Calculated properties

r2SCAN meta-GGA predicts that a neutral Fe-on-Co antisite in tetragonal FeCo2S4 (I41/amd) (28-atom cell) has a density of electronic states g(E) within roughly 0.4 eV on either side of the Fermi level of 0.769 states/eV per atom.
mBEEF gives tetragonal Cr5Ir4 (I4/mmm) a density of electronic states g(E) within roughly 0.4 eV on either side of the Fermi level of 1.150 states/eV per atom.
r²SCAN+SOC predicts that Sn substituting for In in Sr6In2NF (Fm-3m) (1 in 8) (remark: doubtful) has a density of electronic states g(E) within roughly 0.4 eV on either side of the Fermi level of 0.568 states/eV per atom.
GFN1-xTB (tight binding) gives monoclinic Ge4Si9C (Cm) a density of electronic states g(E) within roughly 0.4 eV on either side of the Fermi level of 0.088 states/eV per atom.
DFT (PBEsol) gives WC-type tungsten mononitride a density of electronic states g(E) within roughly 0.4 eV on either side of the Fermi level of 0.504 states/eV per atom.
HSE06 hybrid DFT gives monoclinic Ru4BeSn7 (Cm) (middle pair) a density of electronic states g(E) within roughly 0.4 eV on either side of the Fermi level of 0.417 states/eV per atom.
HSE06 hybrid DFT predicts that a neutral interstitial He atom in tetragonal TiPt6Ga (P4/mmm) (32-atom cell) has a density of electronic states g(E) within roughly 0.4 eV on either side of the Fermi level of 0.367 states/eV per atom.
r²SCAN+rVV10 gives Sr substituting for Nb in 1T-NbSe2 (P-3m1) (1 in 9) a density of electronic states g(E) within roughly 0.4 eV on either side of the Fermi level of 0.466 states/eV per atom.
SCAN+rVV10 predicts that W replacing Ta (4-fold site) in orthorhombic Ta10Ge5Si (F222) (1 in 20) has a density of electronic states g(E) within roughly 0.4 eV on either side of the Fermi level of 0.404 states/eV per atom.
r2SCAN meta-GGA gives tetragonal Nb2WMo (P4/mmm) a density of electronic states g(E) within roughly 0.4 eV on either side of the Fermi level of 0.655 states/eV per atom.
DFT (PBEsol) predicts that TaTi7N4 (Immm) (close pair) has a density of electronic states g(E) within roughly 0.4 eV on either side of the Fermi level of 0.487 states/eV per atom.
r2SCAN meta-GGA gives monoclinic LuWO4 (P2/c) a density of electronic states g(E) within roughly 0.4 eV on either side of the Fermi level of 0.384 states/eV per atom.
DFT (PBEsol) gives Ag replacing Pd in tetragonal CaPd4Ge2 (P42/mnm) (1 in 16) a density of electronic states g(E) within roughly 0.4 eV on either side of the Fermi level of 0.458 states/eV per atom.
DFT (PBEsol) predicts that L21 TaCo2Al has a density of electronic states g(E) within roughly 0.4 eV on either side of the Fermi level of 0.535 states/eV per atom, a spin polarization near EF of -0.54 % and a largest on-site spin moment of 0.994 μB. Experiment gives it an ordered moment of 0.75 μB (for Co).
SOGGA11 predicts that Ca2Pd3Ag (P63/mmc) has a density of electronic states g(E) within roughly 0.4 eV on either side of the Fermi level of 0.413 states/eV per atom.
r2SCAN meta-GGA predicts that a neutral Co monovacancy in tetragonal TaCo2Al5 (I4/mmm) (40-atom cell) has a density of electronic states g(E) within roughly 0.4 eV on either side of the Fermi level of 0.282 states/eV per atom.
r²SCAN+SOC predicts that triclinic Ti5Mo (P-1) has a density of electronic states g(E) within roughly 0.4 eV on either side of the Fermi level of 1.186 states/eV per atom.
DFT (PBEsol) predicts that Ni replacing Co in rhombohedral Ta2CrCo3 (R-3m) (1 in 12) has a density of electronic states g(E) within roughly 0.4 eV on either side of the Fermi level of 1.272 states/eV per atom.
DFT (PBEsol) predicts that HfTi2Fe3Ir2RhGa3 (Cm) has a density of electronic states g(E) within roughly 0.4 eV on either side of the Fermi level of 0.314 states/eV per atom and an excess enthalpy over a mechanical mixture of Imm2 HfTi2Fe3Rh3Ga3 and Imm2 HfTi2Fe3Ir3Ga3 of 0.751 meV/atom.
TM gives trigonal Nb10Ge7 (P-31m) a density of electronic states g(E) within roughly 0.4 eV on either side of the Fermi level of 0.527 states/eV per atom.
AM05 predicts that Ta replacing In in cubic InTe (indium monotelluride) (Fm-3m) (1 in 16) has a density of electronic states g(E) within roughly 0.4 eV on either side of the Fermi level of 0.439 states/eV per atom.
HSEsol predicts that tetragonal BaMg2InGa (I4mm) has a density of electronic states g(E) within roughly 0.4 eV on either side of the Fermi level of 0.432 states/eV per atom.
r2SCAN meta-GGA predicts that Sb replacing Sn (next to 2 Si and 2 Sn) in triclinic SiSn (P1) (1 in 16) has a density of electronic states g(E) within roughly 0.4 eV on either side of the Fermi level of 0.177 states/eV per atom.
HSE06 hybrid DFT gives Zr replacing Al (site 2 of 2) in D022 vanadium trialuminide (6.67% Zr) a density of electronic states g(E) within roughly 0.4 eV on either side of the Fermi level of 0.244 states/eV per atom.